Calculated properties

Ti<sub>2</sub>Zr<sub>2</sub>Si<sub>3</sub>Ge (P1), neutral silicon-on-germanium antisite defect, 32-atom cell, from the pure elements by DFT-r2SCAN (remark: doubtful: it includes the strain energy of another functional's geometry) → formation energy -0.30 eV
AlCu (Pmmn), (001) surface, 20.7 Å film by PBE+D4 → theoretical band gap E<sub>g</sub> 0.00 eV [experimental value: bulk AlCu (C2/m): band gap 0 eV (metallic, no gap)]
GeZrO<sub>4</sub> (Cmmm), (010) face, 6.7 Å film by DFT-r2SCAN → surface energy γ 1.02 J/m2
GaAlMn<sub>6</sub>C<sub>2</sub> (Fm-3m) by AM05 → largest single-site spin moment (m<sub>max</sub>) 1.386 μ_B
AlGa<sub>2</sub>PAs<sub>2</sub> (P3m1), tin atom occupying an arsenic lattice site (next to 4 Ga), 1 in 8 by DFT-r2SCAN (remark: doubtful: the moment doesn't fit the electron count, so bands are partly filled on this k-mesh) → net magnetic moment of the simulation cell (spin only) 0.556 μ_B, largest single-site spin moment (m<sub>max</sub>) 0.068 μ_B
PbSnMg<sub>4</sub>O<sub>8</sub> (F-43m) by DFT-r2SCAN (remark: doubtful: it includes the strain energy of another functional's geometry) → ΔH<sub>mix</sub> relative to Mg<sub>2</sub>PbO<sub>4</sub> (Fd-3m) and Mg<sub>2</sub>SnO<sub>4</sub> (Fd-3m) 3.870 meV per atom
Pd<sub>2</sub>SiGe (P2<sub>1</sub>) by DFT-PBE → a 4.964 Å, lattice constant b 4.722 Å, unit-cell parameter c 5.419 Å, density ρ 8.249 g/cm^3, mean distance to the closest neighbouring atom 2.501 Å, lattice parameter β (conventional cell) 96.36 degrees
VTiO<sub>4</sub> (I-4m2) by PET-OMat-S (machine-learned potential) → C<sub>11</sub> 109.1 GPa, C<sub>12</sub> 329.2 GPa, C<sub>13</sub> 128.8 GPa, C<sub>33</sub> 189.2 GPa, C<sub>44</sub> 45.13 GPa
zinc blende gallium phosphide by PBE+D3 → volume 20.6 Å3/atom [experimental value: volume 20.24 Å³/atom (diffraction)]
FePdSi4 (R-3m), neutral Pd-on-Fe antisite, 24-atom cell, from the pure elements by SCAN (remark: doubtful: it includes the strain energy of another functional's geometry) → formation energy 0.15 eV
LaCsS<sub>2</sub> (R-3m), hafnium atom occupying a lanthanum lattice site, 1 in 7 by DFT-PBE (remark: doubtful) → net magnetic moment of the simulation cell (spin only) 0.000 μ_B, largest single-site spin moment (m<sub>max</sub>) 0.000 μ_B
TiMg<sub>2</sub>GeO<sub>6</sub> (R3), copper atom occupying a magnesium lattice site (site 1 of 2), 1 in 8 by vdW-DF-C09 (remark: doubtful: it includes the strain energy of another functional's geometry) → substitutional energy 5.43 eV
tetragonal TiBe<sub>12</sub>, neutral beryllium vacancy (14-fold site), 52-atom cell, Be-rich by DFT-r2SCAN → formation energy 1.67 eV
Ga4Te3Se (P3m1), Cd substituting for Ga (site 4 of 4), 1 in 16 by PBE+D3(BJ) (remark: doubtful) → net magnetic moment of the simulation cell (spin only) 0.178 μ_B, largest single-site spin moment (m<sub>max</sub>) 0.022 μ_B
Ni<sub>2</sub>CoSi<sub>6</sub> (Immm) by RPBE → density of states N(E) averaged over approximately E<sub>F</sub> ± 0.2 eV 0.144 states/eV per atom
PtZrGe<sub>2</sub> (Pmn2<sub>1</sub>) by PET-OMAD-S (machine-learned potential) (remark: without LO-TO splitting) → highest optical phonon frequency at Γ 238 cm⁻¹
hexagonal diamond silicon (P6<sub>3</sub>/mmc), (11-20) face, 5.7 Å film, hydrogen-capped by MACE-MPA-0 (machine-learned potential) → surface energy γ relative to the bulk crystal and gas-phase H<sub>2</sub> 0.032 J/m2
SnCoNa<sub>2</sub>O<sub>4</sub> (C2/m) by DFT-PBE → E<sub>f</sub> -1.41 eV atom⁻¹
La6In2CO (P4/mmm) by DFT-PBE → a 5.171 Å, unit-cell parameter c 10.35 Å
HfTiN (Cmmm), (010) surface, 7.5 Å film by DFT-PBEsol → surface energy γ 2.83 J/m2
MoNbSe<sub>3</sub>Te (P3m1), chlorine atom occupying a selenium lattice site (site 1 of 3), 1 in 12 by rev-vdW-DF2 (remark: doubtful: the cells may differ in a second way, such as a distortion that only some of them made, so their differences needn't come from the stated change) → density of states N(E) averaged over approximately E<sub>F</sub> ± 0.4 eV 0.649 states/eV per atom
Zn<sub>2</sub>MgS<sub>3</sub>, slab cut parallel to the (010) plane, about 12 Å thick ({110} on the underlying cubic axes), with Te for the outermost S by PBE0@PBE → theoretical band gap E<sub>g</sub> 2.78 eV
ReMo<sub>2</sub>NbS<sub>8</sub> (Pmm2) by rev-vdW-DF2 → density of states N(E) averaged over approximately E<sub>F</sub> ± 0.4 eV 0.408 states/eV per atom
antifluorite Mg2Ge (Fm-3m), (111) surface, 11.1 Å film by PBEsol+D3(BJ) → surface energy γ 1.01 J/m2
Sn<sub>2</sub>Si<sub>3</sub>C<sub>2</sub>Ge<sub>3</sub> (R3m), (11-20) face, 3.7 Å film by DFT-r2SCAN → electron affinity 4.52 eV
Sc3InAlN5 (Cm) by PET-MAD-S 1.6+D3(BJ) (machine-learned potential) → volume 10.9 Å3/atom
MnNb, slab cut parallel to the (010) plane, about 11 Å thick ({110} on the underlying cubic axes), with Fe for the outermost Mn by vdW-DF-cx → workfunction 4.03 eV
copper(II) selenide (P4/nmm), two-dimensional (2D) nanosheet, 2 layers by PBE+D3(BJ) → cleaving energy 0.78 J/m2
face-centered cubic ruthenium, cobalt on a lattice site, 1 in 27 by DFT-PBE → density of states N(E) averaged over approximately E<sub>F</sub> ± 0.4 eV 1.102 states/eV per atom, spin polarization P close to the Fermi level -2.17 %
Ga<sub>5</sub>In<sub>3</sub>Se<sub>8</sub> (Cm), two-dimensional (2D) nanosheet, 1 layer by PET-OMAD-S+D3(BJ) (machine-learned potential) → cleaving energy 0.47 J/m2
Hf<sub>3</sub>N<sub>2</sub> (R3m), (11-20) face, 9.6 Å film by DFT-PBE → workfunction 3.54 eV
RbCsFCl (P4mm), neutral chlorine vacancy, 32-atom cell by DFT-PBE → mean outward displacement of first-shell atoms from the defect site -0.013 Å, greatest distance moved by any host atom 0.074 Å